We ran DFT-HSE06 on GeS2 (Fdd2) and found that its theoretical largest Eg near the Fermi energy is 3.641 eV and its theoretical gap between the highest occupied and lowest unoccupied levels is 3.641 eV. In experiments on GeS2 (amorphous), the optical gap is 3.2 eV (298 K, approximate).
When Sn2Hf3S7Se3 (P3m1) is calculated with LC-ωPBE, the theoretical largest Eg near the Fermi energy is 5.508 eV and the theoretical gap between the highest occupied and lowest unoccupied levels is 5.508 eV.
We ran DFT-PBEsol on Rh incorporated on the Be sublattice (Rh_{Be}) in zinc-blende BeS (1 in every 27 substituted) and found that its theoretical largest Eg near the Fermi energy is 1.114 eV and its theoretical gap between the highest occupied and lowest unoccupied levels is 0.135 eV. In the lab, undoped BeS (F-43m) shows a band gap of 5.5 eV.
We ran DFT-HSE06 on Ga substituting for Mn (7-fold site) in MnSe (Pmm2) (1 in 12) and found that its theoretical largest Eg near the Fermi energy is 0.347 eV, its theoretical gap between the highest occupied and lowest unoccupied levels is 0.085 eV, its net spin magnetization integrated over the cell is 4 μB and its max. atomic spin moment ms is 4.524 μB. As measured, undoped MnSe (NaCl type, Fm-3m) has a band gap of 2.5 eV.
When Nb incorporated on the Mo sublattice (Nb_{Mo}) in Mo2BaK2O8 (R-3m) (1 in every 4 substituted) is calculated with DFT-HSE06, the theoretical largest Eg near the Fermi energy is 4.212 eV, the net spin magnetization integrated over the cell is 1 μB and the max. atomic spin moment ms is 0.322 μB.
We ran PBEsol+D3 on Au incorporated on the Mg sublattice (Au_{Mg}) in InAgMg2Se4 (I-42m) (doped with 10% gold) (remark: doubtful: the moment doesn't fit the electron count, so bands are partly filled on this k-mesh) and found that its theoretical largest Eg near the Fermi energy is 0.727 eV and its theoretical gap between the highest occupied and lowest unoccupied levels is 0.000 eV.
When Sr substituting for K in KAgCl3 (C2/c) (1 in 6) is calculated with DFT-PBEsol, the theoretical largest Eg near the Fermi energy is 2.472 eV and the theoretical gap between the highest occupied and lowest unoccupied levels is 0.000 eV.
We ran N12 on a neutral Te vacancy in Mo2Se3Te (R3m) (24-atom cell) and found that its theoretical largest Eg near the Fermi energy is 0.220 eV and its theoretical gap between the highest occupied and lowest unoccupied levels is 0.220 eV. Experiment gives Mo2Se3Te (alloy, P63/mmc) an optical gap of 1.42 eV (1 layer, photoluminescence peak).